Computed values

With a hybrid's calculation of manganese's light (HSE06 ΔSCF on r2SCAN+U's structure, scaled to measurement), we obtain for Ca3Sc2Si3O12 garnet an E_em(Mn²⁺) of 2.24 eV.
Calculations on Cd(IO3)2 in Aea2 with r2SCAN+rVV10 yield a mean atomic volume of 14.2 Å3/atom. When Cd(IO3)2 (P212121) is measured, the volume is 15.86 Å³/atom (diffraction).
Calculations on indium tin fluoride (InSnF3) in P4/nmm with optB86b-vdW yield a calculated bandgap energy of 3.17 eV.
With HSE06 hybrid DFT, we obtain for lithium rhodium selenide (LiRhSe2) in R-3m a calculated bandgap energy of 1.51 eV.
Calculations on SnCl2 in P4/nmm with HSE06+D3 yield a mean atomic volume of 24.3 Å3/atom. In experiments on SnCl2 (Pnma), the volume is 26.49 Å³/atom (diffraction).
With r2SCAN, we obtain for ⅔ F + ⅓ H on the Si face of 3C-SiC(111) at −1.5% strain an E_vac − E_VBM of 7.59 eV and an electron affinity energy of 5.97 eV.
Calculations on sodium strontium gadolinium oxide (NaSr2GdO4) in Cmmm with r2SCAN meta-GGA yield an enthalpy of formation of -2.95 eV/atom.
With r2SCAN+rVV10, we obtain for Br1 Cl1 Cu2 in I-42d a volumetric mass density of 4.92 g/cm^3, an energy relative to competing phases of 55 meV atom⁻¹ and a cohesive energy of 3.20 eV/atom.
Calculations on monoclinic Gd2O3 in C2/m with r2SCAN meta-GGA yield an enthalpy of formation of -3.70 eV/atom. Measurements on it find a formation enthalpy of -1819.6 kJ/mol (monoclinic, 298 K).
Calculations on Ni(pyrazine)2SnF6 at +0.5% strain with the DFT code (rVV10) yield a pore-limiting diameter of 3.06 Å, an E_b(CO2) of 67.9 kJ mol⁻¹, an E_b(C2H2) of 67.1 kJ mol⁻¹ and a Xe binding energy of 48.4 kJ mol⁻¹.
Calculations on auricupride (Cu3Au) with DFT (PBE) yield a net magnetization of 0.00 μ_B/atom.
Calculations on Br1 Cl1 Cr1 F1 in P-1 with r2SCAN+rVV10 yield a calculated direct gap E_g^dir of 2.17 eV.
Calculations on cesium palladium platinum sulfide (CsPdPtS3) in C2/m with r2SCAN+rVV10 yield an enthalpy of formation of -0.80 eV/atom.
Calculations on SiO2: α-quartz with 2 N and 1 O added, structure 858e27 with PBEsol yield a net change in energy since the start of -1.27 eV.
Calculations on LiInI2 in I41/amd with r2SCAN+rVV10 yield a calculated bandgap energy of 1.82 eV.
Calculations on the (001) face of barium aluminum germanide (BaAl2Ge2) in I4/mmm (different surface termination) with DFT (PBE) yield an E_surf of 0.77 J m-2.